Computed values

compound, symmetry, theory, remark, result, experiment
SnIn₂ZnO₆, "R3, No. 146", r²SCAN, -, mass density 7.02 g/cm3; energy above the lowest-energy combination of other phases 40 meV per atom; atomization energy per atom 4.40 eV per atom, -
Ir₂SrO₆, "P3̄1m, No. 162", r2SCAN+DMFT at 600 K with no U on the anions, "as a metal, which may be false", "∫σ_DMFT(ω)dω/∫σ_band(ω)dω for ħω below 0.5 eV 104 %; T_vis of a 10 nm film from DMFT 87 %; α_sol (flat metal surface, DMFT) 71 %; absorption coefficient at a wavelength of 633 nm from dynamical mean-field theory 5.2 per μm; reflectance at a wavelength of 633 nm from dynamical mean-field theory 7 %; paramagnetic gap from the DMFT optics calculation 0.0 eV", -
strontium monoselenide, "F4̄3m, No. 216", r2SCAN+rVV10, -, magnetic moment 0.00 μB/atom, -
SrCa₂P₂O₈, "R3̄m, No. 166", r²SCAN, -, magnetic moment 0.00 μB/atom, -
AlInCu₂SeS₃, "P1, No. 1", "AMSET without the carriers' screening of phonons (r2SCAN's bands fitted to HSE06's, with spin-orbit coupling)", -, AMSET hole drift mobility at T = 600 K 11 cm2/V·s; peak thermoelectric power factor (PF) for holes calculated with AMSET at 600 K 19.4 μW/(cm K²); AMSET-predicted Seebeck coefficient α at nh = 10¹⁹ cm⁻³ and T = 600 K 499 μV/K; peak p-type ZT at 600 K with an assumed lattice thermal conductivity 0.71; AMSET-calculated p-type mobility at 600 K along the axis with the second-highest mobility 9 cm2/V·s; hole POP scattering rate at 600 K (undoped crystal) 130.1 per ps, -
strontium pyroniobate, "C2/m, No. 12", r²SCAN, -, average volume per atom 17.8 Å³/atom, Sr2Nb2O7 (Cmc21): volume 13.58 Å³/atom (diffraction)
Cd₃Te₂S, "Imm2, No. 44", TASK, -, calculated band gap Eg 1.86 eV, -
Föppl-structure dilithium peroxide, -, r2SCANh, -, average volume per atom 7.9 Å³/atom, volume 8.37 Å³/atom (diffraction)
SnCd₂SiP₄, "I4̄, No. 82", Boltzmann equation in r2SCAN, -, "off-diagonal share of the lattice thermal conductivity at room temperature from r2SCAN Boltzmann transport 0.47 %; ratio of largest to smallest principal lattice thermal conductivity at room temperature from the phonon Boltzmann equation at the r²SCAN level 1.15; lattice contribution to the thermal conductivity along the least conducting axis at room temperature, calculated by solving the BTE with the r²SCAN functional 11.05 W/(m·K); mean relative phonon linewidth at room temperature (r2SCAN) 1.0 %; lattice thermal conductivity (κxx + κyy + κzz)/3 at room temperature in r2SCAN 12.12 W/(m·K)", -
Rb2AgScF6, Fm-3m, "HSE06 with independent particles, at long wavelengths", -, "Δn(ω→0) (IPA on HSE06 bands) 0.000; static refractive index (HSE06, independent-particle approximation) 1.49", -
AgMgAlTe3, Cm, r²SCAN, -, r2SCAN high-frequency relative permittivity 6.59, -
scheelite-type calcium molybdenum oxide, "I4₁/a, No. 88", r²SCAN, -, mass density 4.28 g/cm3; energy above the lowest-energy combination of other phases -184 meV per atom; atomization energy per atom 5.92 eV per atom, "density 4.256 g/cm³ (powellite, tetragonal, X-ray)"